{"formula": "titanium orthosilicate", "sg": "Cmmm", "xc": "GGA-PBE", "bulk modulus [GPa]": 235}
{"formula": "ferric antimonate", "sg": "F222", "case": "(100) plane strained biaxially by +2.4%", "xc": "GGA-PBE", "largest local magnetic moment (spin contribution) [Bohr magnetons]": 3.618, "E_strained − E_unstrained [meV per atom]": 12.83, "average in-plane stress (σxx + σyy)/2 (tensile > 0) [GPa]": 6.370}
{"formula": "ordered Hf0.5Ti0.5Si", "sg": "P21/m", "xc": "GGA-PBEsol", "cell volume per atom [Å³/atom]": 15.7}
{"formula": "Al2Pt4CoMn", "sg": "R-3m", "xc": "PET-OMat-S (machine-learned potential)", "cell volume per atom [Å³/atom]": 14.5}
{"formula": "ordered Ga0.25Al0.75As", "sg": "Cm", "xc": "PET-OMAD-S (machine-learned potential)", "cell volume per atom [Å³/atom]": 22.9}
{"formula": "AlGa2As3", "sg": "P3m1", "xc": "LDA", "Hill shear modulus [GPa]": 44.08, "Young's modulus (Voigt–Reuss–Hill average) [GPa]": 110.6, "elastic stiffness constant C11 [GPa]": 142.0, "elastic stiffness constant C12 [GPa]": 45.92, "elastic stiffness constant C13 [GPa]": 37.00}
{"formula": "VNb3Se4Te4", "sg": "P3m1", "xc": "PBE+D3(BJ)", "remark": "doubtful", "DOS near EF (about ±0.4 eV) [states/eV per atom]": 0.713, "spin polarisation in the vicinity of the Fermi level [%]": -3.58}
{"formula": "α-Ti", "sg": "P63/mmc", "xc": "PET-OMat-S (machine-learned potential)", "E − E_bcc [meV per atom]": -101.4}
{"formula": "aragonite calcium carbonate", "xc": "PW91", "calculated Eg^dir [eV]": 4.202}
{"formula": "Fe4Cr", "sg": "C2/m", "case": "+2.4% uniaxial strain parallel to [001]", "xc": "GGA-PBEsol", "remark": "doubtful", "net magnetization [μB/atom]": 1.63}
{"formula": "Pd2HoCa", "sg": "Fm-3m", "xc": "GGA-PBE", "remark": "not the ground state; doubtful", "electronic DOS g(EF) [states/eV per atom]": 7.737}
{"formula": "OsTiP", "sg": "P-62m", "case": "(10-10) plane strained biaxially by -3%", "xc": "vdW-DF2", "remark": "doubtful: the average over energy may be far from the value at the Fermi level itself, and can even change the other way", "DOS near EF (about ±0.2 eV) [states/eV per atom]": 0.774}
{"formula": "Al4AsPSb2", "sg": "Pm", "xc": "PET-MAD-S 1.6 (machine-learned potential)", "Debye temperature from elastic constants [K]": 343.9}
{"formula": "WNbS3Se", "sg": "P3m1", "xc": "MACE-MPA-0 (machine-learned potential)", "remark": "doubtful: it includes the strain energy of another functional's geometry", "formation energy per atom [eV atom⁻¹]": -0.82}
{"formula": "HfZrSi2", "sg": "Pmm2", "case": "on the lattice of HfTiSi2", "xc": "GGA-PBEsol", "DOS near EF (about ±0.4 eV) [states/eV per atom]": 0.364}
{"formula": "InScYN3", "sg": "C2/m", "xc": "r²SCAN", "directional harmonic mean hole mass ⟨1/mh*⟩⁻¹ [m_0]": 0.600}
{"formula": "SnGd3C", "sg": "Pm-3m", "case": "in the unit cell of Gd3AlC", "xc": "GGA-PBE", "average nearest-neighbor distance [Å]": 2.673, "average nearest-neighbor distance at the 12-coordinate Sn site [Å]": 3.491}
{"formula": "molybdenum diphosphide", "sg": "C2/m", "case": "+2% uniaxial strain parallel to [010]", "xc": "MACE-MPA-0 (machine-learned potential)", "cell volume per atom [Å³/atom]": 15.0}
{"formula": "PtS2", "sg": "P-3m1", "xc": "MACE-MPA-0+D3(BJ) (machine-learned potential)", "remark": "doubtful: it relaxed to a cell whose proportions differ from the given one's by over 8%", "elastic stiffness constant C44 [GPa]": 16.37, "ν_VRH": 0.274}
{"formula": "Cu2Ni2Ru", "sg": "C2/m", "case": "(100) plane strained biaxially by +3%", "xc": "CHGNet 0.3.0 (machine-learned potential)", "cell volume per atom [Å³/atom]": 12.1}
{"formula": "rutile cobalt difluoride", "measured": "ordered moment 2.57 μB (rutile, powder, for Co, neutron diffraction)", "xc": "GGA-PBEsol", "largest local magnetic moment (spin contribution) [Bohr magnetons]": 2.559}
{"formula": "ordered Ge0.125Si0.875", "sg": "R3m", "xc": "GGA-PBEsol", "lowest zone-center optical phonon frequency (negative if imaginary) [1/cm]": 75.01}
{"formula": "GaAlP2", "sg": "P3m1", "xc": "PET-OMAD-S (machine-learned potential)", "lowest zone-center optical phonon frequency (negative if imaginary) [1/cm]": 82.28}
{"formula": "ZrWN2", "sg": "P-3m1", "xc": "MS2", "remark": "doubtful: it includes the strain energy of another functional's geometry", "formation energy per atom [eV atom⁻¹]": -0.82}
{"formula": "MgZn2O3", "sg": "Cm", "case": "+0.75% biaxial strain in the (001) plane", "xc": "PET-OMAD-S (machine-learned potential)", "cell volume per atom [Å³/atom]": 11.9}
{"formula": "rock-salt SiC", "sg": "Fm-3m", "case": "+2.4% uniaxial strain along [111]", "measured": "unstrained SiC (3C, F-43m): smallest direct gap 5.8 eV (X5v-X1c critical point transition, assigned with band calculation, reflectivity)", "xc": "GFN1-xTB (tight binding)", "calculated Eg^dir [eV]": 5.413}
{"formula": "Al3Ge", "sg": "P63/mmc", "xc": "r²SCAN", "DOS near EF (about ±0.2 eV) [states/eV per atom]": 0.426}
{"formula": "CuCoZr2", "sg": "Pm", "xc": "SevenNet-l3i5 (machine-learned potential)", "cell volume per atom [Å³/atom]": 17.1}
{"formula": "B2 CoTi", "xc": "LAK", "net magnetization [μB/atom]": 0.44}
{"formula": "ScCuPCl", "sg": "R3m", "xc": "LDA", "average vF [10⁵ m/s]": 1.989, "largest local magnetic moment (spin contribution) [Bohr magnetons]": 0.000}
{"formula": "Zr2TiS6", "case": "freestanding sheet, uniaxial ΔL/L0 = +2.4% along the in-plane direction orthogonal to a shortest lattice vector", "xc": "PET-OMAD-S (machine-learned potential)", "E_strained − E_unstrained [meV per atom]": 4.430, "uniaxial stress as force per unit width (positive for tension) [N/m]": 1.606}
{"formula": "Ga5Hg", "sg": "P-6m2", "xc": "GGA-PBEsol", "DOS near EF (about ±0.2 eV) [states/eV per atom]": 0.360}